Task: estimate the DFT (PBEsol) result for Mg substituting for Si (site 2 of 7) in Ge3Si7 [Cm] (1 in 21) (remark: doubtful: the moment doesn't fit the electron count, so bands are partly filled on this k-mesh).
Answer: total spin magnetic moment of the cell 0.871 Bohr magnetons and largest on-site spin moment 0.068 Bohr magnetons

Q: What does DFT (PBE) give for a (11$\bar{2}$0)-oriented hexagonal manganese antimonide surface (slab thickness = 6.1 Å)?
A: The ⟨d$_{NN}$⟩ is 2.710 Å, the slab thickness between the outermost nuclei is 4.157 Å and the shortest interatomic distance is 2.682 Å.

Task: estimate the DFT (r2SCAN) result for a neutral Cu vacancy in CuAl$_7$ [C2/m] (32 atoms per supercell).
Answer: density of states within about 0.4 eV of the Fermi energy 0.355 states/eV per atom

Task: estimate the DFT (PBE) result for a (001)-oriented CeFeNiSi surface [Cmcm] (slab thickness = 6.0 Å) (remark: doubtful).
Answer: calculated E$_{gap}$ 0.00 eV

Q: What does r²SCAN+rVV10 give for the (010) facet of baddeleyite (zirconia) (slab thickness = 5.2 Å)?
A: The conduction band minimum below the vacuum level is 1.39 eV.
When ZrO2 (phase not stated) is measured, the electron affinity is 2.07 eV.

Task: estimate the r²SCANh result for ordered Si$_{0.25}$Ge$_{0.75}$O$_2$ [P3].
Answer: calculated E$_{gap}$ 4.85 eV

Q: What does HSE06@PBE give for a (0001)-oriented beta-silicon nitride surface (slab thickness = 4.4 Å)?
A: The conduction band minimum below the vacuum level is 4.08 eV.
When Si3N4 (amorphous) is measured, the electron affinity is 2.1 eV.

Q: What does PBE+D3(BJ) give for a neutral Se vacancy (site 2 of 7) in Nb4Se7Te [P3m1] (36-atom cell)?
A: The average outward displacement of the defect's nearest neighbors is 0.232 Å and the largest atomic shift in the host crystal is 0.546 Å.

Task: estimate the HSE06@PBE result for YZnAsO [P4/nmm].
Answer: calculated smallest valence-to-conduction band gap at the same k-point 1.925 eV
Experiment gives YZnAsO (P4/nmm) a band gap of 1.9 eV (optical).

Q: What does rev-vdW-DF2 give for a 2D sheet of WSeTe [P6$_3$mc] (3 layers thick) (remark: doubtful: the gap is so narrow that the bands may be inverted)?
A: The directionally averaged hole effective mass (harmonic mean) is 0.581 m0.

Q: What does PET-OMat-S (machine-learned potential) give for Sb on the Si site in disilicon dinitride oxide [Cmc2$_1$] (1 out of 12)?
A: The substitution energy E$_{sub}$ is 6.03 eV.

Task: estimate the DFT (r2SCAN) result for a neutral Ni vacancy in L12 NiPt$_3$ [Pm$\bar{3}$m] (supercell of 32 atoms, under platinum-rich conditions) (remark: doubtful: it includes the strain energy of another functional's geometry).
Answer: formation enthalpy 0.33 eV